Task: estimate the r2SCAN+rVV10 result for HgAgTlSe3 (Cm, #8).
Answer: formation energy per atom -0.21 eV atom⁻¹

Q: What does r2SCANh give for LaPdBi (F-43m)?
A: The formation energy per atom is -1.20 eV atom⁻¹.

Task: estimate the DFT (r2SCAN) result for Ca3Co4Ge4 (I-43m).
Answer: formation energy per atom -0.44 eV atom⁻¹

Task: estimate the DFT (r2SCAN) result for Zn2MgP2 (P-3m1, #164).
Answer: formation energy per atom -0.49 eV atom⁻¹

Q: What does DFT (r2SCAN) give for AgSbTe (Pnma, #62)?
A: The formation energy per atom is -0.06 eV atom⁻¹.

Q: What does DFT (PBEsol) give for Zr4N (Cmce, #64)?
A: The formation energy per atom is -0.82 eV atom⁻¹.

Q: What does hybrid DFT (HSE06) give for Ti3MgLa4O12 (P-1, #2)?
A: The formation energy per atom is -3.40 eV atom⁻¹.

Q: What does r2SCANh give for rock-salt YN (Fm-3m)?
A: The formation energy per atom is -1.97 eV atom⁻¹.
Measurements on it find a formation enthalpy of -71.5 kcal/mol, or -1.55 eV/atom (fcc, 298 K).

Task: estimate the rev-vdW-DF2 result for orthorhombic SiSe2 (Ibam, #72).
Answer: formation energy per atom -0.37 eV atom⁻¹
In the lab, SiSe2 (Ibam) shows a formation enthalpy of -180 kJ/mol (298 K, thermochemical tables).

Q: What does DFT (r2SCAN) give for TiHfSb (I4/mmm, #139)?
A: The formation energy per atom is -0.58 eV atom⁻¹.

Q: What does DFT (r2SCAN) give for Pd4Fe3 (C2/m, #12)?
A: The formation energy per atom is -0.10 eV atom⁻¹.

Q: What does r2SCAN+rVV10 give for In2Te3 (Cc, #9)?
A: The formation energy per atom is -0.42 eV atom⁻¹.
Measurements on In2Te3 (cubic, F-43m) find a formation enthalpy of -191.6 kJ/mol (298 K).